DFT results

We ran r2SCAN0+SOC on Ba2GaNbO6 [#225] and found that its calculated E_g (direct) is 5.869 eV.
When MoCu [Amm2] is calculated with vdW-DF-C09, the density of states N(E) averaged over approximately E_F ± 0.2 eV is 0.629 states/eV per atom.
When HgInF5 [#63] is calculated with r2SCAN meta-GGA (remark: doubtful), the hole effective mass (harmonic mean over directions) is 3.019 m_e.
We ran DFT-LDA on SrAgBi [#194] and found that its V/N is 27.8 Å³ per atom. As measured, it has a volume of 29.10 Å³/atom (diffraction).
We ran vdW-DF-cx on HfCl4 [#121] (on the lattice of TiCl4) (remark: without LO-TO splitting) and found that its ω_max(Γ) is 389 cm⁻¹.
We ran PET-MAD-S 1.6 (machine-learned potential) on Ga5N2AsSb2 [#8] and found that its ΔE_f is -0.14 eV atom⁻¹.
We ran DFT (PBEsol) on In2Al4N3P3 [#156] and found that its bulk modulus K is 107 GPa.
When TaAl [#11] is calculated with r2SCAN meta-GGA, the V/N is 16.6 Å³ per atom.
When Ba3ZrSnPbO9 [P3m1] is calculated with HSE06 hybrid DFT, the electron effective mass is 0.32 m_e.
When Mg2CdN2 [#12] is calculated with r2SCAN+rVV10, the V/N is 14.4 Å³ per atom.
We ran HSE06 hybrid DFT on Co3AgC [#221] (remark: doubtful) and found that its ΔE_f is 0.07 eV atom⁻¹.
When Al5AsSb4 [#160] (-0.8% biaxial strain in the (0001) plane) is calculated with LMBJ, the calculated E_g (direct) is 1.026 eV.
We ran DFT-LDA on PdIn [#194] and found that its calculated energy gap is 0.00 eV. Experimentally, PdIn (B2, Pm-3m) has a band gap of 0 eV (a metal, no gap).
We ran rMS-RPBEl on SrCaPt3Zn [#160] (at 20 GPa) and found that its calculated energy gap is 0.00 eV.
When D03 Fe3Ge (+2.4% uniaxial strain along [111]) is calculated with HSE06 hybrid DFT, the total magnetic moment per atom is 2.13 μB/atom. Experimentally, unstrained Fe3Ge (Fm-3m) has a saturation moment per atom of 1.323 μB (saturation magnetisation).
We ran DFT-LDA on MnFeZn4 [P4/mmm] and found that its total magnetic moment per atom is 0.84 μB/atom.
We ran DFT-LDA on YCo2Ge2 [#139] (+3% biaxial strain in the (001) plane) and found that its calculated energy gap is 0.00 eV.
When Ga2SiSe [#122] (+0.5% biaxial strain in the (100) plane) is calculated with DFT (PBEsol), the V/N is 23.1 Å³ per atom.
We ran HSE06 hybrid DFT on CuInGeS4 [I-4] and found that its calculated E_g (direct) is 2.450 eV.
We ran LAK on Ti2WPd [#123] and found that its density of states N(E) averaged over approximately E_F ± 0.2 eV is 0.698 states/eV per atom and its mean Fermi velocity ⟨v_F⟩ is 3.811 10⁵ m/s.
When Ga3AlNAs3 [#25] is calculated with DFT (PBEsol), the ΔE_f is -0.32 eV atom⁻¹.
We ran r2SCAN meta-GGA on Mg3Pd4In2 [#164] (on the lattice of Mg3Pd4Al2) and found that its calculated energy gap is 0.00 eV.
We ran PET-OMAD-S (machine-learned potential) on Sn2GeSi [#156] (+0.75% biaxial strain in the (11-20) plane) and found that its strain energy E_s is 0.823 meV/atom and its average in-plane stress (tensile positive) is 0.651 GPa.
We ran WC on AgCuF6 [#149] (+2.4% shear strain between [11-20] and [1-100]) and found that its total magnetic moment per atom is 0.00 μB/atom.
We ran PET-OMAD-S (machine-learned potential) on La3AuCu2 [#123] and found that its elastic constant C44 is 16.95 GPa, its polycrystalline Poisson's ratio ν (Hill average) is 0.404, its polycrystalline P-wave velocity is 3.105 km/s, its transverse sound velocity v_t of the polycrystalline aggregate is 1.244 km/s and its Debye characteristic temperature from elastic data is 145.6 K.
We ran HSE06 hybrid DFT on Mg2Sb2S4BrCl [#8] and found that its calculated E_g (direct) is 2.689 eV.
When Ag3VTe4 [#215] (-1% biaxial strain in the (110) plane) is calculated with HISS (remark: doubtful: the k-points may have missed a band edge, or a crossing of bands), the calculated energy gap is 1.45 eV.
When CuAuSn [#216] is calculated with PET-OMAD-S (machine-learned potential), the G_VRH is 12.43 GPa, the E_Hill is 35.81 GPa, the elastic constant C11 is 116.3 GPa, the elastic constant C12 is 91.36 GPa, the elastic constant C44 is 12.40 GPa and the polycrystalline Poisson's ratio ν (Hill average) is 0.440.
When In4PAsSb2 [#156] is calculated with r2SCAN meta-GGA, the V/N is 31.1 Å³ per atom.
When AlGa [P-6m2] is calculated with r2SCAN meta-GGA, the V/N is 16.6 Å³ per atom.
We ran OFR2 on cubic perovskite BaMoO3 (+0.5% uniaxial strain along [001]) and found that its density of states N(E) averaged over approximately E_F ± 0.2 eV is 0.380 states/eV per atom, its strain energy E_s is 0.109 meV/atom and its σ (uniaxial, tension positive) is 0.861 GPa.
When NbAlN2 [#141] is calculated with PET-OMat-S (machine-learned potential), the G_VRH is 131.1 GPa, the E_Hill is 338.2 GPa, the elastic constant C11 is 486.3 GPa, the elastic constant C12 is 180.4 GPa, the elastic constant C13 is 116.9 GPa and the elastic constant C33 is 619.0 GPa.